{"formula": "Ti3GeO8", "sg": "Cmmm", "xc": "GGA-PBEsol", "average volume per atom [Å³/atom]": 10.1}
{"formula": "MnFeNi6", "sg": "P4/mmm", "xc": "r²SCAN", "D(E) averaged from about 0.2 eV below to about 0.2 eV above EF [states/eV per atom]": 0.474, "spin polarisation of the electronic states near the Fermi level [%]": -35.87, "largest single-site spin moment (m_max) [μ_B]": 3.599}
{"formula": "Ruddlesden-Popper Ba2PbO4", "sg": "I4/mmm", "xc": "GGA-PBE", "lowest Γ-point phonon frequency excluding acoustic modes (imaginary reported as negative) [cm-1]": 62.53}
{"formula": "TaNbC", "sg": "P3m1", "case": "-1.2% uniaxial strain along [1-100]", "xc": "GGA-PBE", "average strain perpendicular to the loading direction [%]": 0.335}
{"formula": "O8 Ru3 W1", "sg": "No. 65", "xc": "GGA-PBE", "theoretical bandgap [eV]": 0.00}
{"formula": "Sc2InAlGaN5", "sg": "Cm", "xc": "HSE", "theoretical bandgap [eV]": 2.98}
{"formula": "Ag1 O3 P1", "sg": "No. 227", "xc": "GGA-PBEsol", "remark": "doubtful", "reciprocal of the direction-averaged inverse hole effective mass [m_e]": 1.541}
{"formula": "Cu", "sg": "No. 225", "measured": "C44 75 GPa (single crystal, 300 K), Poisson's ratio 0.343 (A1 (fcc)), longitudinal speed of sound 4560 m/s, transverse speed of sound 2.25 km/s (torsion wave in bar), Debye temperature 340 K (fcc)", "xc": "r²SCAN", "elastic constant C44 [GPa]": 92.08, "Poisson's ratio (Voigt–Reuss–Hill average)": 0.343, "speed of sound (longitudinal, polycrystalline) [km s⁻¹]": 5.113, "vt (polycrystal) [km s⁻¹]": 2.502, "Debye temperature ΘD from the average sound velocity [K]": 371.5}
{"formula": "Al1 In1 P1 Sb1", "sg": "No. 25", "xc": "DFT-LDA", "average volume per atom [Å³/atom]": 26.3}
{"formula": "As1 Nb4 P5 Ta2", "sg": "No. 44", "xc": "PET-MAD-S 1.6+D3(BJ) (machine-learned potential)", "Voigt–Reuss–Hill shear modulus [GPa]": 101.1, "aggregate Young's modulus Y (VRH) [GPa]": 253.2, "Poisson's ratio (Voigt–Reuss–Hill average)": 0.252, "speed of sound (longitudinal, polycrystalline) [km s⁻¹]": 6.031, "vt (polycrystal) [km s⁻¹]": 3.470, "Debye temperature ΘD from the average sound velocity [K]": 456.5}
{"formula": "Ba1 Bi1 Mn1 P1", "sg": "No. 139", "xc": "GGA-PBE", "Debye temperature ΘD from the average sound velocity [K]": 226.9}
{"formula": "HfTi3C4", "sg": "C2/m", "xc": "PET-OMat-S (machine-learned potential)", "ΔHf [eV per atom]": -0.87}
{"formula": "B1 N1", "case": "two-dimensional (2D) nanosheet, strained +1% along both in-plane axes", "xc": "Tersoff (force field)", "ΔE vs. the undeformed cell [meV atom⁻¹]": 5.958, "avg. in-plane σ2D (tension > 0) [N/m]": 3.450}
{"formula": "Mg1 O2 Zn1", "sg": "No. 31", "case": "-2.4% [001] uniaxial strain", "xc": "r²SCAN+rVV10", "ΔE vs. the undeformed cell [meV atom⁻¹]": 2.129, "σ_uniaxial (tensile > 0) [GPa]": -2.253}
{"formula": "Nb3 P4 Ta1", "sg": "No. 5", "xc": "DFT-LDA", "average volume per atom [Å³/atom]": 15.3}
{"formula": "alpha-BiI", "sg": "No. 12", "case": "C2/m starting geometry (form 2)", "measured": "band gap 0.17 eV (roughly, a direct gap, at 80 K, by angle-resolved photoemission, on a single crystal)", "xc": "HSE06@PBE", "theoretical bandgap [eV]": 0.92}
{"formula": "Co2 Pt1 Rh1", "sg": "No. 10", "xc": "GGA-PBEsol", "net spin moment [Bohr magnetons per atom]": 1.15}
{"formula": "Ag1 Cs2 S4 Ta1", "sg": "No. 70", "case": "+3% [100] uniaxial strain", "xc": "AM05", "electron band mass [m_e]": 2.54}
{"formula": "S2 Zr1", "sg": "No. 225", "measured": "S2 Zr1 (phase not stated): density 3.87 g/cm³ (hexagonal)", "xc": "GGA-PBE", "mass per unit volume [g/cm³]": 4.202, "mean NN distance [angstrom]": 2.712, "lattice parameter along the a axis [angstrom]": 6.262, "mean distance d_avg of the 4 nearest atoms from the S site [angstrom]": 2.712}
{"formula": "AlBP2", "sg": "P-6m2", "xc": "rVV10", "theoretical bandgap [eV]": 0.90}
{"formula": "Mg10GeBi", "sg": "C2", "case": "+2.4% biaxial strain in the (001) plane, other dimensions held", "xc": "GGA-PBE", "remark": "doubtful", "ΔE vs. the undeformed cell [meV atom⁻¹]": 6.248}
{"formula": "O6 Pb1 Sb2", "sg": "No. 162", "case": "biaxially strained by +1.6% in the (10-10) plane", "xc": "GGA-PBEsol", "reciprocal of the direction-averaged inverse hole effective mass [m_e]": 0.678, "ΔE vs. the undeformed cell [meV atom⁻¹]": 3.578, "direction-averaged in-plane stress σip (positive for tension) [GPa]": 2.437}
{"formula": "B5 Ga1 N4 P2", "sg": "No. 38", "xc": "GFN1-xTB (tight binding)", "remark": "doubtful: it relaxed to a cell whose proportions differ from the given one's by over 8%", "D(E) averaged from about 0.4 eV below to about 0.4 eV above EF [states/eV per atom]": 0.228}
{"formula": "Ge2 Hf1 O8 Zr1", "sg": "No. 3", "case": "(100) biaxial strain, ε∥ = +1%, ε⊥ = 0", "xc": "HSE06@PBE", "theoretical bandgap [eV]": 5.30}